Computed values

r²SCAN+SOC predicts that Sn2Bi2Te2S3 (Cm) has an average volume per atom of 31.2 Å^3/atom.

EAM (force field) predicts that MoNi5 (Cmmm) (pressurized to 8 GPa) has an average volume per atom of 11.0 Å^3/atom.

optPBE-vdW gives MgHgZn3S3Te2 (Cm) an average volume per atom of 25.8 Å^3/atom.

HISS predicts that Nd3PbN (Pm-3m) (remark: doubtful: the cells may be in different spin or electronic states, so their differences needn't come from the stated change) has an average volume per atom of 27.4 Å^3/atom.

PBEsol+U predicts that PbV2O6 (C2/m) (remark: doubtful: it relaxed to a cell whose proportions differ from the given one's by over 8%) has an average volume per atom of 14.7 Å^3/atom.

r²SCAN-L gives In4C3 (R-3m) an average volume per atom of 17.2 Å^3/atom.

MACE-MPA-0 (machine-learned potential) gives Hf2TiN (Cmmm) an average volume per atom of 16.2 Å^3/atom.

DFT (LDA) gives RuO4 (I-42m) (pressurized to 6 GPa) an average volume per atom of 11.5 Å^3/atom.

WC predicts that TiAgAl2 (P-6m2) has an average volume per atom of 16.2 Å^3/atom.

DFT (LDA) predicts that LaIrZn (P-6m2) has an average volume per atom of 20.7 Å^3/atom.

rVV10 gives MoN2 (P-6m2) (-1% (0001) biaxial strain) an average volume per atom of 9.6 Å^3/atom.

GFN1-xTB (tight binding) gives Ga3AlAs3Sb (R3m) an average volume per atom of 24.6 Å^3/atom.

DFT (PBEsol) gives CaY2Zn2Au (I4mm) an average volume per atom of 22.5 Å^3/atom.

r²SCAN+D3(BJ) gives TiAsPS6 (R3) an average volume per atom of 22.7 Å^3/atom.

DFT (r2SCAN) gives Cs2K2ZnAs2 (R-3m) an average volume per atom of 41.1 Å^3/atom.

hybrid DFT (HSE06) gives GeSi4 (I-4m2) (pressurized to 1 GPa) an average volume per atom of 20.4 Å^3/atom.

WC predicts that rock-salt SrS has an average volume per atom of 26.9 Å^3/atom. In experiments on it, the volume is 27.14 Å³/atom (diffraction).

MACE-MPA-0 (machine-learned potential) predicts that LaBiFeAlO6 (R3) (remark: not the ground state) has an average volume per atom of 12.0 Å^3/atom.

PET-OMat-S (machine-learned potential) gives NaCd2GaSe4 (I-4) an average volume per atom of 28.9 Å^3/atom.

DFT (PBEsol) gives chalcopyrite ZnSiSb2 (+0.5% (100) biaxial strain) an average volume per atom of 27.2 Å^3/atom.

DFT (PBEsol) predicts that Co3CuAl2 (P4mm) (+3% biaxial strain in the (001) plane) has an average volume per atom of 11.6 Å^3/atom.

DFT (r2SCAN) predicts that PrSF (P4/nmm) has an average volume per atom of 18.1 Å^3/atom. When PrSF (P4/nmm) is measured, the volume is 18.13 Å³/atom (diffraction).

DFT (LDA) gives GaB3As3Sb (P3m1) an average volume per atom of 16.4 Å^3/atom.

DFT (LDA) gives CuAgGa2Br8 (C2) (pressurized to 1.5 GPa) an average volume per atom of 26.0 Å^3/atom.

DFT (r2SCAN) predicts that InNiF6 (R-3) (+3% strain applied along the [0001] axis) has an average volume per atom of 12.8 Å^3/atom.

Stillinger-Weber (force field) gives ZnTe (P6422) (+2.25% uniaxial strain along [0001]) (remark: doubtful: it relaxed to a cell whose proportions differ from the given one's by over 8%) an average volume per atom of 26.5 Å^3/atom. Experiment gives unstrained ZnTe (F-43m) a volume of 28.08 Å³/atom (diffraction).

DFT (PBEsol) predicts that MoPd2Ir (Cmcm) has an average volume per atom of 14.5 Å^3/atom.

WC gives YGa3Al2 (P-3m1) an average volume per atom of 18.4 Å^3/atom.

rVV10 predicts that CuC2N3 (Cmcm) (+2% (001) biaxial strain) has an average volume per atom of 13.9 Å^3/atom.

TM predicts that TlGaF6 (R-3) has an average volume per atom of 12.9 Å^3/atom.

DFT (r2SCAN) gives RbTaSCl4 (C2) (+1% biaxial strain in the (010) plane) an average volume per atom of 29.4 Å^3/atom.

DFT (LDA) predicts that ReNi8 (I4/mmm) has an average volume per atom of 10.5 Å^3/atom.